Computed values

Compound  Space group  Theory  Resistivity at 300 K [μΩ cm]  experimental value
ScZrAl4  F-43m  r²SCAN  17  -
orthorhombic Ag3Sn  -  r²SCAN  10  resistivity 12.5 μΩ cm (Cu3Ti type (oP8))
TaW3  P4/mmm  r²SCAN  4  -
Cu7Ge  Fm-3m  r²SCAN  6  -
La4RuRh2  C2/m  r²SCAN  71  -
HoB12  Fm-3m  r²SCAN  9  resistivity 15 μΩ cm (298 K)
Ti5Si3O  P63/mcm  r²SCAN  50  -
Zr3Si2  P4/mbm  r²SCAN  34  -
Li8Pb3  R-3m  PBEsol with spin–orbit coupling  27  -
tetragonal MnCuAs  P4/nmm  GGA-PBEsol  32  MnCuAs (P4/nmm): resistivity 160 μΩ cm (film, in the basal plane, 300 K, dc transport)
Y2CuAuAl6  P4mm  PBEsol with spin–orbit coupling  18  -
Nb3P  P4_2/n  GGA-PBEsol  150  -